Computed values

Compound  Space group  Case  measured  Functional  Remark  Result
ordered Ba0.5Sr0.5RuO3  Amm2, no. 38  +1% uniaxial strain along [001], other dimensions held  -  DFT (PBEsol)  -  mean distance to the closest neighbouring atom 2.114 Å; distance from ruthenium to the closest atom in its first coordination shell 1.937 Å; longest Ru–X distance (X = first-shell neighbor) 2.047 Å
PtCo3Ge2Si2  Pm, no. 6  at 3 GPa  -  r2SCAN meta-GGA  -  longest Pt–X distance (X = first-shell neighbor) 2.898 Å; volume change -1.558 %
germanium monoselenide (GeSe)  -  sheet  -  r2SCAN+rVV10  -  EA 3.27 eV
boron nitride (BN)  P63/mmc, no. 194  +0.5% biaxial strain in the (0001) plane  -  rVV10  -  lowest optical-branch frequency at the BZ center (negative for an imaginary mode) 35.79 1/cm
Ge2Si3C3Sn2  P3m1  +1.5% biaxial strain in the (0001) plane, other dimensions held  -  DFT-LDA  -  density of states N(E) averaged over approximately EF ± 0.2 eV 0.162 states/eV per atom
rock salt scandium mononitride  -  -2.4% uniaxial strain along [110]  unstrained ScN (Fm-3m): volume 11.39 Å³/atom (diffraction)  DFT (PBE)  -  average volume per atom 11.4 A^3/atom
BaPb7Zn4S12  Pm, no. 6  -  -  DFT (PBE)  -  average volume per atom 25.1 A^3/atom
GaAl2N3  Cm, no. 8  -  GaAl2N3 (alloy, P63mc): band gap 4.87 eV (film, optical transmittance and reflectance)  DFT (PBEsol)  -  calculated band gap Eg 3.31 eV
hafnium orthosilicate (HfSiO4)  R-3m, no. 166  -  -  PBE0@PBE  -  calculated minimum direct band gap 6.223 eV
ordered Zr2AlSb0.5P0.5  Pm, no. 6  +3% biaxial strain in the (001) plane, other dimensions held  -  MACE-MPA-0 (machine-learned potential)  -  ΔE vs. the undeformed cell 27.93 meV per atom; mean in-plane stress σ∥ (positive = tensile) 7.057 GPa
Mg3Ti2O7  Cmc21, no. 36  +2.4% biaxial strain in the (001) plane  -  DFT (PBE)  -  effective mass of electrons 2.83 m_e
barium nickel tungstate (Ba2NiWO6)  Fm-3m, no. 225  -  -  r2SCAN meta-GGA  -  net magnetic moment μ 0.19 μB per atom
bcc metallic lithium  -  started as bcc  bulk modulus 12.1 GPa (bcc, single crystal, from stiffness constants)  PBE+D3(BJ)  -  bulk modulus B 16 GPa
Ag3Bi  Pmm2, no. 25  on the lattice of Ag3Sb  -  r2SCAN meta-GGA  -  mean distance to the closest neighbouring atom 2.908 Å; average nearest-neighbor distance at the 12-coordinate Bi site 3.060 Å
CsCrP2Se7  C2, no. 5  -  -  DFT (PBEsol)  doubtful: it includes the strain energy of another functional's geometry  E_f -0.36 eV/atom
MnCoB4  Pmm2, no. 25  +2.4% biaxial strain in the (001) plane  -  DFT (PBEsol)  -  average volume per atom 7.9 A^3/atom
VNbO4  I-4m2  -1% biaxial strain in the (001) plane  -  DFT (PBEsol)  -  εzz (z normal to the (001) plane) 1.805 %
Sn2Si6C7Ge  P3m1  -  -  DFT-LDA  -  average volume per atom 12.6 A^3/atom
LaSc2N3  P-3m1, no. 164  -  -  MACE-MPA-0+D3(BJ) (machine-learned potential)  -  shear modulus (VRH average) 110.1 GPa; VRH-averaged elastic modulus E 271.9 GPa; elastic tensor component C11 299.2 GPa; elastic tensor component C12 90.61 GPa; elastic tensor component C13 101.8 GPa; elastic tensor component C33 359.1 GPa
SrSbSe3  R-3, no. 148  -  -  PBE+D3  -  effective mass of electrons 0.77 m_e
ZnSiCl6  P3, no. 143  -  -  revTPSS  doubtful: it includes the strain energy of another functional's geometry  E_f -0.92 eV/atom
rock salt lithium chloride  Fm-3m, no. 225  +2% biaxial strain in the (110) plane  -  DFT-LDA  -  ΔE vs. the undeformed cell 3.214 meV per atom; mean in-plane stress σ∥ (positive = tensile) 1.629 GPa
CaC2-type barium peroxide  -  +3.6% shear strain between [001] and [100]  -  DFT (PBE)  -  mean distance to the closest neighbouring atom 1.903 Å; distance from oxygen to the closest atom in its first coordination shell 1.499 Å; longest O–X distance (X = first-shell neighbor) 1.499 Å
Si3Sb4  P63/m, no. 176  -3% uniaxial strain along [1-100]  -  DFT (PBEsol)  -  average volume per atom 31.0 A^3/atom
GeSiO4  F-43m  -  -  DFT-LDA  doubtful  hole conductivity effective mass (directional harmonic mean) 1.534 m_e
HfSiGe2  P-4m2, no. 115  -  -  rVV10  -  E_f 0.38 eV/atom
DyY3Fe4Si4  P4mm, no. 99  -  -  DFT (PBE)  -  E_f -0.65 eV/atom
ordered InP0.5As0.5  I-42d, no. 122  -  -  DFT (PBEsol)  -  average volume per atom 26.8 A^3/atom
sidorenkite (Na3MnCPO7)  -  -  volume 12.01 Å³/atom (300 K, diffraction)  MACE-MPA-0 (machine-learned potential)  -  average volume per atom 12.6 A^3/atom
ordered PbS0.5Se0.5  R-3m, no. 166  started as Cm  -  r2SCAN meta-GGA  -  E_f -0.68 eV/atom
18R-zinc(II) sulfide  R3m, no. 160  -  ZnS (phase not stated): hole mass 0.58 m_e  WC  -  hole conductivity effective mass (directional harmonic mean) 0.398 m_e
ordered SnS0.25Se0.25Te0.5  C2/m, no. 12  -  -  DFT-LDA  -  average volume per atom 27.3 A^3/atom